{"compound": "cubic ScN", "system": "+3% equibiaxial strain in (001)", "method": "PBE", "volume [Å³ per atom]": 12, "experiment": "unstrained ScN (Fm-3m): volume = 11.46 Å³/atom (diffraction)"}
{"compound": "Na3TaS4", "space_group": "I-43m", "method": "PET-OMat-S (machine-learned potential)", "volume [Å³ per atom]": 23}